Calculated properties

RbTaN2 (Pna21, #33) / HSE06 / calculated minimum direct energy gap: 3.41 eV; vs measured: RbTaN2 (Pbca): band gap = 2.5 eV (powder, diffuse reflectance)
CsCuThSe3 (Cmcm), (010) surface / r2SCAN / surface energy per unit area: 0.24 J m⁻²
Ni3In2Sb (P6/mmm) / r2SCAN / shear modulus: 46 GPa / Young's modulus of elasticity: 121 GPa
Sr5NiPd2Zn2 (Cmc21, #36) / r2SCAN / net magnetization: 0.00 Bohr magnetons per atom
MgNiO3 (R-3, #148) / r²SCAN+U / V/N: 9.3 Å3/atom
La4MgSi4 (Pnma, #62) / r2SCAN / formation energy: -0.74 eV/atom
RuPtSn2 (P-3m1, #164), (10-11) surface / r2SCAN / work function φ: 4.28 eV
CaAu5 (P6/mmm, #191) / r2SCAN / net magnetization: 0.00 Bohr magnetons per atom
HoCu4Al (Cmmm) / r2SCAN / bulk modulus K: 121 GPa
MgNbAl2 (P4/mmm), (101) surface / PBEsol / work function φ: 4.16 eV
Zn5I2O12 (P312) / r2SCAN / mass density: 6.26 g cm⁻³ / formation energy ΔEcp relative to the most competing phases: 67 meV atom⁻¹ / cohesive energy of the solid: 3.25 eV/atom
NbRh3 (P63/mmc, #194), (10-10) surface / r2SCAN / surface energy per unit area: 2.60 J m⁻²